Calculated properties

| Formula | Space group | System | Method | Remark | Result | experiment |
|---|---|---|---|---|---|---|
| CaSnF$_{2}$I$_{2}$ | - | ultrathin sheet | DFT-HSE06 | doubtful | EA 3.16 eV | - |
| SrBiO2I | Cmcm | -1% uniaxial strain along [100] | PET-OMAD-S (machine-learned potential) | - | lowest ω$_{opt}$(Γ) (< 0 if imaginary) 47.31 cm^-1 | - |
| Fe$_{3}$Ni$_{5}$Zn$_{2}$ | P4/mmm | +4.5% shear strain between [100] and [001] | MACE-MPA-0 (machine-learned potential) | - | E$_{strain}$ 8.085 meV atom⁻¹; τ 4.883 GPa | - |
| YPb$_{3}$ | Pm-3m | - | DFT-PBEsol | doubtful | density of states N(E) averaged over approximately E$_{F}$ ± 0.2 eV 0.538 states/eV per atom; average Fermi velocity 6.070 10⁵ m/s | - |
| PbV$_{2}$SnO$_{6}$ | Fm-3m | - | DFT-PBEsol | - | density of states N(E) averaged over approximately E$_{F}$ ± 0.2 eV 0.345 states/eV per atom; spin polarization near E$_{F}$ 10.15 %; maximum site-projected spin moment 0.296 Bohr magnetons | - |
| DyLaRu$_{6}$C$_{4}$ | P6/mmm | +3.6% biaxial strain in the (11-20) plane, other dimensions held | DFT-r2SCAN | - | density of states N(E) averaged over approximately E$_{F}$ ± 0.4 eV 0.586 states/eV per atom; spin polarization near E$_{F}$ -28.70 %; maximum site-projected spin moment 4.833 Bohr magnetons | - |
| HfTiO$_{4}$ | Pmc2$_{1}$ | - | DFT (LDA) | - | formation enthalpy -3.52 eV/atom | HfTiO4 (orthorhombic alpha-PbO2 type, disordered, Pbcn): formation enthalpy = -2034 kJ/mol (powder, 298 K, oxide-melt solution calorimetry with tabulated oxide enthalpies) |
| Al$_{4}$Se$_{3}$S | P3m1 | +1.6% biaxial strain in the (0001) plane | GW (G₀W₀@PBE) | - | computed smallest valence-to-conduction band gap at the same k-point 2.957 eV | - |
| MnFe4Co3 | Pm | -0.5% uniaxial strain along [001] | PET-OMat-S (machine-learned potential) | - | E$_{strain}$ 0.245 meV atom⁻¹; longitudinal stress in uniaxial tension (+) or compression (−) -1.376 GPa | - |
| cubic K$_{3}$Sb | - | - | DFT-r2SCAN | doubtful | m$_{h}$* (harmonic average over directions) 0.607 mₑ | - |
| BaHf$_{3}$O$_{6}$ | P4/mmm | - | MACE-MPA-0 (machine-learned potential) | - | formation enthalpy -2.90 eV/atom | - |
| TaSi$_{2}$CGe$_{2}$ | P3m1 | - | DFT-PBE | - | formation enthalpy 0.32 eV/atom | - |